Computed values

SnIn<sub>2</sub>Se<sub>2</sub>Te<sub>2</sub>, isolated sheet
functional: LDA
mean density of states in a window of roughly ±0.2 eV centred on E<sub>F</sub>: 0.328 states/eV per atom

GeSi3O8 [C2], -1% uniaxial strain along [001]
functional: rigid-ion Morse (force field)
V/N: 14.3 Å³ per atom

Ir<sub>4</sub>GeSi<sub>3</sub> [R3, No. 146]
functional: vdW-DF-C09
V/N: 13.7 Å³ per atom

GaNbO<sub>4</sub> (gallium orthoniobate) [P2<sub>1</sub>/c, No. 14]
functional: MACE-MPA-0 (machine-learned potential)
formation energy from the elements: -2.24 eV per atom

CdCaO<sub>2</sub> [P-4m2, No. 115]
functional: PBE
average electron effective mass: 0.32 m0

WMoSe<sub>4</sub> [Pmmn, No. 59]
functional: GFN1-xTB (tight binding)
remark: doubtful
average electron effective mass: 0.78 m0

AlCNi<sub>3</sub> [Pm-3m, No. 221]
functional: TPSS
mean density of states in a window of roughly ±0.2 eV centred on E<sub>F</sub>: 0.414 states/eV per atom

rock salt niobium(IV) carbide [Fm-3m, No. 225], -0.8% (001) biaxial strain
functional: MEAM (force field)
V/N: 11.7 Å³ per atom
expt.: unstrained NbC (Fm-3m): volume 11.16 Å³/atom (diffraction)